At the r2SCAN level, WCsNF4 (space group No. 103) shows an atomic volume of 19 Å^3/atom. According to PBE, PrSiB3 (space group I41/amd) has an atomic volume of 13 Å^3/atom. At the r2SCAN+U level, FePa2O6 (space group P42/mnm) shows an atomic volume of 14 Å^3/atom. According to PBE, Mn2MgO4 (space group No. 74) has an atomic volume of 11 Å^3/atom. As measured, Mn2MgO4 (I41/amd) has a volume of 10.88 Å³/atom (diffraction).